Simulation summary

Pt₇Ag₄ (space group C2/m, #12)
functional: HISS
calculated band gap: 0.00 eV

TaWCr₂ (space group Fm3̄m, #225), (110) face, film 4.3 angstroms in thickness
functional: HSE03+SOC
calculated band gap: 0.00 eV

MgCu₂Se₂ (space group R3̄m, #166), (112̄0) face, film 11.7 angstroms in thickness
functional: DFT (r2SCAN)
calculated band gap: 0.95 eV

UCu₂Si₂ (space group I4/mmm, #139)
functional: DFT (PBEsol)
calculated band gap: 0.00 eV
lab value: band gap 0 eV (a metal, no gap)

InAlGa₂P₃As (space group Pm, #6)
functional: GW (G0W0 from HSE06)
calculated band gap: 2.15 eV

CsTiSeS₂ (space group P1̄, #2), (110) face, film 13.7 angstroms in thickness
functional: HSEsol
calculated band gap: 1.12 eV

WReSe₄ (space group Pmmn, #59), nanosheet, number of layers: 3
functional: DFT (r2SCAN)
calculated band gap: 0.00 eV

In5Ga3NAs7 (space group R3)
functional: r2SCAN0
remark: doubtful: the run may have ended in a false, metastable or unconverged electronic or spin state
calculated band gap: 0.60 eV